At the GGA-PBE level, rock salt LaAs (+4.5% biaxial strain in the (001) plane, other dimensions held) shows a computed VBM–CBM gap of 0.00 eV. According to GGA-PBE, InPS₄ in #82 (+1% biaxial strain in the (001) plane) (remark: without LO-TO splitting) has a top zone-centre optical mode of 525 1/cm. According to r²SCAN, YScGa2N4 in P4/mmm (on the lattice of YScAl2N4) (remark: doubtful) has a N(E) within ~0.2 eV of EF of 0.032 states/eV per atom. At the r²SCAN level, TiSi₂O₆ in #5 shows a hole eff. mass (directional harmonic avg.) of 2.778 m_e. According to GGA-PBE, ordered Sc₀.₂₅In₀.₂₅Al₀.₅N in #123 (remark: doubtful) has a hole eff. mass (directional harmonic avg.) of 0.473 m_e. According to r²SCAN, W4GaS8 in F-43m (remark: doubtful: the average over energy may be far from the value at the Fermi level itself, and can even change the other way) has a N(E) within ~0.4 eV of EF of 0.375 states/eV per atom. According to PET-OMAD-S (machine-learned potential), ordered Mg₀.₅Zn₀.₅Te in #166 has a formation energy from the elements of -0.47 eV/atom. According to HSE, a sheet of NiClI (+2.4% biaxial strain in its plane) (remark: doubtful) has an electron affinity (EA) of 3.63 eV. At the PET-MAD-S 1.6+D3(BJ) (machine-learned potential) level, ordered Hg₀.₅Zn₀.₅Te in #156 (P3m1 order with 17% unlike pairs) shows a volume of 31.3 Å3/atom. According to GGA-PBE, CuScTe₂ in #166 has a B0 of 58 GPa. According to PBE+D3(BJ), MoPtSe₄ in #187 has a N(E) within ~0.2 eV of EF of 0.528 states/eV per atom. At the GGA-PBE level, GaIn₅N₆ in #8 shows an average distance from the In site to its 4 nearest neighbors of 2.178 angstrom. According to rigid-ion Morse (force field), A-type Gd₂O₃ (+1% biaxial strain in the (0001) plane) has a volume of 15.0 Å3/atom. In experiments on unstrained Gd2O3 (Ia-3), the volume is 15.80 Å³/atom (293 K, diffraction). According to LDA, Sn₂GeGa₅ in #156 has a computed VBM–CBM gap of 0.00 eV. At the GGA-PBEsol level, MgGeN₂ in #156 (-0.5% biaxial strain in the (0001) plane) (remark: doubtful) shows a shortest N nearest-neighbour distance of 1.757 angstrom. At the LDA level, Ga₅ScN₆ in #146 shows a hole eff. mass (directional harmonic avg.) of 0.551 m_e. At the rev-vdW-DF2 level, FePTe3 in R-3 shows a volume of 23.3 Å3/atom. At the GGA-PBEsol level, NaCl-type SnSe shows a density of 6.250 g/cm^3, an average nearest-neighbor distance ⟨dNN⟩ of 2.972 angstrom, an a-axis length of 5.945 angstrom and an average distance from the Se site to its 6 nearest neighbors of 2.972 angstrom. In the lab, it shows a = 6.02 Å (cF8). In the lab, SnSe (orthorhombic distorted rock salt, Pnma) shows a density of 6.18 g/cm³ (300 K). At the MACE-MPA-0 (machine-learned potential) level, KLaHfTiO₆ in #216 shows a formation energy from the elements of -3.25 eV/atom. According to GGA-PBEsol, CoNi₂RhAl₄ in #42 has a volume of 12.0 Å3/atom. According to GGA-PBEsol, Pb₂HfTaO₆ in #123 (-1% biaxial strain in the (001) plane) has a volume of 13.4 Å3/atom. At the BLYP level, ordered Zr₀.₅Ti₀.₅CoSb in #115 (remark: without LO-TO splitting) shows a top zone-centre optical mode of 236 1/cm. According to GGA-PBE, Fe3Ni3Cd2C2 in P4mm has a N(E) within ~0.2 eV of EF of 0.936 states/eV per atom, a spin polarisation near the Fermi level of -6.46 % and a maximum local spin moment of 1.942 μB. At the MACE-MPA-0 (machine-learned potential) level, MgAs₂O₆ in #113 shows a B0 of 141 GPa. According to GGA-PBEsol, rock salt CaSe (-1.2% uniaxial strain along [111]) has a min. optical phonon freq. at Γ (imag. as negative) of 182.7 1/cm, an average ε∞ of 5.858, an isotropically averaged refractive index n(λ → ∞) of 2.420 and a ne − no of -0.004. In the lab, unstrained CaSe (Fm-3m) shows a refractive index of 2.292 (at 555 nm). In the lab, unstrained CaSe (rock-salt, Fm-3m) shows an electronic permittivity of 5.04. At the GGA-PBE level, CeCuBi in #216 shows a formation energy from the elements of -0.40 eV/atom. At the PBE+D3(BJ) level, ordered In₀.₅Al₀.₅P₀.₅Sb₀.₅ in #156 shows a B0 of 58 GPa. At the GGA-PBEsol level, ordered Hf₀.₅Zr₀.₅O₂ in #88 (+1% uniaxial strain along [001]) shows a computed VBM–CBM gap of 4.30 eV. At the optB88-vdW level, inverse perovskite LiBaF₃ (+1.5% shear strain between [110] and [001]) shows a computed VBM–CBM gap of 6.74 eV. In the lab, unstrained LiBaF3 (Pm-3m) shows an optical gap of 10.08 eV (single crystal, VUV absorption edge). According to revPBE, a nanosheet of InI has a mean 2D Young's modulus of 10.92 N/m. At the PBE0 level, zinc blende InAs in #216 (-2.4% biaxial strain in the (001) plane, other dimensions held) shows a computed Eg^dir of 0.285 eV. Experimentally, unstrained InAs (F-43m) has a band gap of 0.36 eV. According to LDA, AlBNP in #187 (+1.5% shear strain between [1-100] and [11-20]) has a strain energy of 1.328 meV/atom and a τ of 2.042 GPa.